Calculated properties

C4H6O in C2/c / r2SCAN+D3(BJ) / unit cell dimension b: 8.923 Å / calculated density: 1.274 g cm⁻³ / mean NN distance: 1.111 Å / conventional unit-cell parameter β: 93.67 degrees [experiment: a = 15.502, b = 9.066, c = 8.653 Å (single crystal, 200 K, single-crystal X-ray diffraction, on the paper's own axes)]
Ba2Sr2SiGe in P-4m2 / vdW-DF-C09 / Voigt–Reuss–Hill shear modulus: 11.15 GPa / E_VRH: 29.53 GPa / elastic modulus C11: 42.61 GPa / elastic modulus C12: 29.60 GPa / elastic modulus C13: 12.34 GPa